DFT results

Task: estimate the PBE+D3(BJ) result for In3AlSb3As [Pm] (+1.2% uniaxial strain along [010]).
Answer: strain energy Es 0.820 meV per atom and axial stress under uniaxial loading (tensile positive) 0.691 GPa

Q: What does GGA-PBEsol give for tetragonal B₂Fe₅Sn [I4/mcm]?
A: The density of electronic states g(E) within roughly 0.4 eV on either side of the Fermi level is 0.862 states/eV per atom, the degree of spin polarisation around EF is -42.20 % and the largest single-site spin moment (m_max) is 2.091 μ_B.

In the lab, unstrained TlInS2 (layered, C2/c) shows a smallest direct gap of 2.58 eV (10 K, absorption and reflection spectroscopy).
Q: What does GW (G₀W₀@PBEsol) give for TlSe-type thallium indium disulfide (+4.5% shear, axes [001] and [100])?
A: The calculated smallest direct gap is 1.644 eV.

Experimentally, HfSiO4 (phase not stated) has an electronic permittivity of 3.8.
Task: estimate the DFT-LDA result for cubic hafnium silicate (HfSiO₄) [F-43m].
Answer: lowest zone-center optical phonon frequency (negative if imaginary) 47.74 cm-1 and ⟨ε∞⟩ 2.240

Task: estimate the r2SCAN+D3(BJ) result for orthorhombic Ag₅CuSn₂ [Pmm2].
Answer: density of electronic states g(E) within roughly 0.2 eV on either side of the Fermi level 0.260 states/eV per atom

Q: What does HSE give for InScO3 [P63/mmc] (on the lattice of InGaO3)?
A: The calculated energy gap is 4.65 eV.

Q: What does SCAN give for orthorhombic Cu₂Ir₂NiRu₃ [C222]?
A: The density of electronic states g(E) within roughly 0.2 eV on either side of the Fermi level is 1.142 states/eV per atom.

Q: What does GGA-PBEsol give for orthorhombic GeHf₂O₆ [Immm] (remark: doubtful)?
A: The harmonic average of the effective mass of holes over crystal directions is 1.010 mₑ.